First-principles data

crystal; symmetry; system; method; remark; result; experimental value
beta-triniobium octabromide; -; -; rVV10; -; "unit cell dimension a 7.177 Å; lattice parameter c 38.984 Å"; a = 7.08, c = 38.975 Å (β)
hexagonal sodium antimonide; P63/mmc; -; AM05; -; "unit cell dimension a 5.346 Å; lattice parameter c 9.506 Å"; a = 5.36, c = 9.5 Å (α, hexagonal)
cubic triniobium tin; -; -; r2SCAN; -; unit cell dimension a 5.302 Å; a = 5.291 Å (Cr3Si type)
brucite magnesium dihydroxide; P-3m1; -; optB86b-vdW; -; volume per atom 8.1 Å3/atom; volume 8.15 Å³/atom (diffraction)
Pb5Ge3O11; P3; -; PBEsol; -; "c33 82.8 GPa; c44 18.6 GPa; c66 19.6 GPa"; C33 94.2 GPa (298 K, ultrasonic), C44 22.4 GPa (298 K, ultrasonic pulse superposition), C66 21.1 GPa (298 K, ultrasonic)
NiLuSi3; Cmmm; -; r²SCAN+rVV10; -; "sound velocity, longitudinal 6.21 km s⁻¹; S-wave velocity V_S 3.73 km s⁻¹; θ_D 491 K"; -
alunite (KAl3S2O14H6); -; -; LAK; -; formation energy from the elements -2.02 eV per atom; formation enthalpy -5169.7 kJ/mol, or -2.0608 eV/atom (298.15 K)
pyrite-type NiS2; Pa-3; -; r²SCAN-L; -; unit cell dimension a 5.696 Å; a = 5.677 Å (pyrite type, stoichiometric synthetic sample, X-ray powder diffraction)
BaTm2ZnO5; Pnma; -; BLYP; -; low-frequency dielectric constant 24.1; static permittivity 16.1 (at 9.9 GHz)
Sr2CaWO6; P21/c; -; PBE0; -; volume per atom 13.8 Å3/atom; volume 13.84 Å³/atom (293 K, diffraction)
LaNiC2 (lanthanum nickel carbide); Amm2; -; BEEF-vdW; -; volume per atom 14.2 Å3/atom; -
beta-Ga2O3; C2/m; -; PBE+D3; of the electrons alone, at long wavelengths; "refractive index (RI) 2.04; birefringence δ 0.0293"; refractive index 1.92 (at 589 nm)
chalcopyrite silver indium telluride; -; on the r2SCAN+rVV10 structure; PBEsol-1/2; -; calculated bandgap 1.14 eV; band gap 0.96 eV
type-II clathrate Na3Si17; -; -; r2SCAN; -; unit cell dimension a 14.716 Å; a = 14.717 Å (single crystal, X-ray diffraction from)
A15 IrTi3; -; -; revTPSS; -; volume per atom 15.3 Å3/atom; volume 15.64 Å³/atom (diffraction)
β-pyrochlore Os2KO6; -; -; PBE; -; m_spin(Os) 0.00 μB; -
NaB3O5 (sodium triborate); P21/c; -; PBE0; -; calculated bandgap 7.80 eV; -
holmium orthoferrite perovskite; -; -; HSE06; -; "unit cell dimension a 5.570 Å; unit-cell edge length b 7.590 Å; lattice parameter c 5.247 Å"; a = 5.283, b = 5.591, c = 7.61 Å (orthorhombic GdFeO3-type perovskite, 300 K, Pbnm setting, powder XRD, on the paper's own axes)
LaOBr; P4/nmm; on the r2SCAN structure; DD-r²SCANH with spin-orbit coupling; -; calculated bandgap 6.07 eV; band gap 5.35 eV (powder, diffuse reflectance)
monoclinic gallium(II) telluride; -; -; OFR2; without LO-TO splitting; highest-frequency Γ mode without LO–TO splitting 283 cm^-1; highest zone-centre phonon 283 cm⁻¹ (monoclinic layered, single crystal, 300 K, micro-Raman)
B2 CoTi; Pm-3m; -; PET-OMat (a learned potential that was trained on PBE), at its own relaxed structure and not DFT's; -; volume per atom 13.3 Å3/atom; -
BaPd(IO3)4; P1; -; optB86b-vdW; -; volume per atom 16.1 Å3/atom; volume 16.60 Å³/atom (293 K, diffraction)
farringtonite Mg3(PO4)2; P21/c; -; r²SCAN0; -; calculated bandgap 8.32 eV; -
δ-yttrium(III) sulfide; -; -; LAK; -; volume per atom 24.6 Å3/atom; volume 23.57 Å³/atom (293 K, diffraction)
Cs2TeI6 (cesium hexaiodotellurate); Fm-3m; -; B3LYP; -; calculated bandgap 2.58 eV; optical gap 1.59 eV (approximate, UV-visible diffuse reflectance)
CaO (quicklime); -; -; r2SCAN; -; volume per atom 13.8 Å3/atom; volume 13.95 Å³/atom (298 K, diffraction)
InAlP2; I-42d; -; LAK; -; "unit cell dimension a 5.740 Å; lattice parameter c 11.401 Å"; -
tetragonal Pb2CsBr5; -; -; vdW-DF2, Reuss's bound, as under hydrostatic pressure; -; bulk modulus 14 GPa; bulk modulus 11.5 GPa (tetragonal layered, high-pressure diffraction)
rock-salt magnesium sulphide; Fm-3m; -; revPBE; -; "effective isotropic shear modulus μ 49.3 GPa; isotropic Young's modulus 120 GPa; ν_iso 0.216; c11 130 GPa; c12 40.6 GPa; c13 40.6 GPa"; -
double perovskite barium magnesium tungstate; Fm-3m; -; revTPSS; -; volume per atom 13.3 Å3/atom; volume 13.32 Å³/atom (diffraction)
Cs2Sb; Pnma; -; vdW-DF3-opt2; -; formation energy from the elements -0.49 eV per atom; -
C15 Mo2Zr; -; -; B3LYP; -; volume per atom 18.6 Å3/atom; volume 18.20 Å³/atom (diffraction)